Calculations on triclinic Zr7O11N2 (P1, triclinic) with HSE06 yield a formation energy of -3.23 eV/atom.
Calculations on monoclinic NbS2Cl2 (C2/m, monoclinic) with r2SCAN+rVV10 yield a formation energy of -1.28 eV/atom.
Calculations on rock-salt LiH with r²SCAN yield a formation energy of -0.47 eV/atom. Experimentally, it has a formation enthalpy of -21.34 kcal/mol (298 K, reaction calorimetry with water).
Calculations on orthorhombic SnAg2BaSe4 (Ama2, orthorhombic) with r²SCAN yield a formation energy of -0.87 eV/atom.
Calculations on DyRuGa3 (Pm-3m) with r²SCAN yield a formation energy of -0.64 eV/atom.
With r2SCAN+rVV10, we obtain for MgZnPN3 (Cc) a formation energy of -0.89 eV/atom.
With r²SCAN, we obtain for hexagonal Sn4Mn6ScGe2 (P6/mmm, hexagonal) a formation energy of -0.21 eV/atom.
With r²SCAN, we obtain for βII-ZnLi2SiO4 a formation energy of -2.50 eV/atom.
Calculations on monoclinic IrRuCa2O6 (C2/m, monoclinic) with r²SCAN yield a formation energy of -1.98 eV/atom.
Calculations on cubic TaKO3 with r2SCANh yield a formation energy of -2.93 eV/atom. In the lab, TaKO3 (Pm-3m) shows a formation enthalpy of -1408 kJ/mol (perovskite, powder, calorimetry).
With r2SCAN+rVV10, we obtain for rhombohedral Ag6TeO8 (R-3, rhombohedral) a formation energy of -0.41 eV/atom.
Calculations on tetragonal InSr3SbO7 (I4mm, tetragonal) with HSE06 yield a formation energy of -2.22 eV/atom.
With r2SCAN+rVV10, we obtain for orthorhombic CdMg2S3 (Fdd2, orthorhombic) a formation energy of -1.36 eV/atom.
Calculations on monoclinic Au4Ca5 (P2_1/c, monoclinic) with r2SCAN+rVV10 yield a formation energy of -0.76 eV/atom.
With r²SCAN, we obtain for rhombohedral Sc3KSe4 (R-3m, rhombohedral) a formation energy of -1.84 eV/atom.
Calculations on CaFe2O4-type Y2SrO4 with r²SCAN yield a formation energy of -3.63 eV/atom.
With r²SCAN, we obtain for TlAgTe3 (C2/c) a formation energy of -0.12 eV/atom.
Calculations on hexagonal Al5Ca5Sb (P-6m2, hexagonal) with r²SCAN yield a formation energy of -0.50 eV/atom.
With r²SCAN, we obtain for triclinic Al13Pd2 (P-1, triclinic) a formation energy of -0.21 eV/atom.
Calculations on tetragonal CdLiRbTe2 (I-4m2, tetragonal) with r2SCAN+rVV10 yield a formation energy of -1.02 eV/atom.
Calculations on rhombohedral IrFe (R-3m, rhombohedral) with r²SCAN yield a formation energy of -0.12 eV/atom.
Calculations on tetragonal Ir5NiMg2B2 (P4/mbm, tetragonal) with r²SCAN yield a formation energy of -0.43 eV/atom.
With r²SCAN, we obtain for orthorhombic Zn2IrMg (Cmcm, orthorhombic) a formation energy of -0.24 eV/atom.
Calculations on Ti3RhC2 (P63/mmc) with r²SCAN yield a formation energy of -0.90 eV/atom.
Calculations on tetragonal Zn3Mo (I4/mmm, tetragonal) with r²SCAN yield a formation energy of 0.19 eV/atom.
With PBEsol, we obtain for hexagonal GaCr3C2 (P6_3/mmc, hexagonal) a formation energy of -0.12 eV/atom.
With r2SCAN+rVV10, we obtain for monoclinic ordered Sn0.5Ge0.5O2 (P2/c, monoclinic) a formation energy of -1.90 eV/atom.
Calculations on ZrSnO4 (P2/c) with r2SCAN+rVV10 yield a formation energy of -2.83 eV/atom.
With r²SCAN, we obtain for orthorhombic Cu2SiTe2S (Imm2, orthorhombic) a formation energy of -0.18 eV/atom.
Calculations on orthorhombic CoNdSi2 (Cmcm, orthorhombic) with r²SCAN yield a formation energy of -0.71 eV/atom.
Calculations on Li2AuSn (F-43m) with PBEsol yield a formation energy of -0.55 eV/atom.
With r2SCAN+U, we obtain for triclinic FeS2O6 (P-1, triclinic) a formation energy of -1.44 eV/atom.